Compound; Symmetry; System; Functional; Result; expt.
B2K2O6Ti; R-3m, no. 166; -; PBEsol, harmonic; "lowest optical phonon at Γ (negative if imaginary) by PBEsol 75 cm⁻¹; highest phonon at Γ without the LO shift by PBEsol 1175 cm⁻¹; lowest phonon among the waves that double the cell (negative if imaginary) by PBEsol 61 cm⁻¹; most imaginary phonon (negative, or 0 if there is none) by PBEsol 0 cm⁻¹; top of the phonon spectrum by PBEsol 1371 cm⁻¹; mean phonon frequency by PBEsol 465 cm⁻¹"; -
Cu2MgS2; P-3m1, no. 164; -; PBEsol, harmonic; "lowest optical phonon at Γ (negative if imaginary) by PBEsol 117 cm⁻¹; highest phonon at Γ without the LO shift by PBEsol 314 cm⁻¹; lowest phonon among the waves that double the cell (negative if imaginary) by PBEsol 49 cm⁻¹; most imaginary phonon (negative, or 0 if there is none) by PBEsol 0 cm⁻¹; top of the phonon spectrum by PBEsol 361 cm⁻¹; mean phonon frequency by PBEsol 179 cm⁻¹"; -
Ra4Ba2Au3As3; P-3m1; -; harmonic phonons (PBEsol, with r2SCAN's Born charges); "lowest optical phonon at Γ (negative if imaginary) by PBEsol 31 cm⁻¹; highest phonon at Γ without the LO shift by PBEsol 128 cm⁻¹; lowest phonon among the waves that double the cell (negative if imaginary) by PBEsol 18 cm⁻¹; most imaginary phonon (negative, or 0 if there is none) by PBEsol 0 cm⁻¹; top of the phonon spectrum by PBEsol 143 cm⁻¹; mean phonon frequency by PBEsol 69 cm⁻¹"; -
Tl3TaS4; I-43m; element: Tl; PBEsol, harmonic; "lowest optical phonon at Γ (negative if imaginary) by PBEsol 28 cm⁻¹; highest phonon at Γ without the LO shift by PBEsol 421 cm⁻¹; lowest phonon among the waves that double the cell (negative if imaginary) by PBEsol -8 cm⁻¹; most imaginary phonon (negative, or 0 if there is none) by PBEsol -8 cm⁻¹; top of the phonon spectrum by PBEsol 423 cm⁻¹"; -
F2KNa; Fd-3m, no. 227; -; PBEsol, harmonic; "lowest optical phonon at Γ (negative if imaginary) by PBEsol 96 cm⁻¹; highest phonon at Γ without the LO shift by PBEsol 283 cm⁻¹; lowest phonon among the waves that double the cell (negative if imaginary) by PBEsol 75 cm⁻¹; most imaginary phonon (negative, or 0 if there is none) by PBEsol 0 cm⁻¹; top of the phonon spectrum by PBEsol 350 cm⁻¹; mean phonon frequency by PBEsol 182 cm⁻¹"; -
AgCd2F3Na2O2; I4mm, no. 107; -; PBEsol, harmonic; "lowest optical phonon at Γ (negative if imaginary) by PBEsol -21 cm⁻¹; highest phonon at Γ without the LO shift by PBEsol 358 cm⁻¹; lowest phonon among the waves that double the cell (negative if imaginary) by PBEsol -50 cm⁻¹; most imaginary phonon (negative, or 0 if there is none) by PBEsol -50 cm⁻¹; top of the phonon spectrum by PBEsol 442 cm⁻¹"; -
calcium magnesium carbonate; R32, no. 155; -; PBEsol, harmonic; "lowest optical phonon at Γ (negative if imaginary) by PBEsol 102 cm⁻¹; highest phonon at Γ without the LO shift by PBEsol 1447 cm⁻¹; lowest phonon among the waves that double the cell (negative if imaginary) by PBEsol -14 cm⁻¹; most imaginary phonon (negative, or 0 if there is none) by PBEsol -30 cm⁻¹; top of the phonon spectrum by PBEsol 1560 cm⁻¹"; CaMg(CO3)2 (R-3): highest zone-centre phonon = 1441 cm⁻¹ (295 K, Raman)
strontium hafnate; R-3c, no. 167; -; PBEsol, harmonic; "lowest optical phonon at Γ (negative if imaginary) by PBEsol -39 cm⁻¹; highest phonon at Γ without the LO shift by PBEsol 811 cm⁻¹; lowest phonon among the waves that double the cell (negative if imaginary) by PBEsol 57 cm⁻¹; most imaginary phonon (negative, or 0 if there is none) by PBEsol -39 cm⁻¹; top of the phonon spectrum by PBEsol 811 cm⁻¹"; -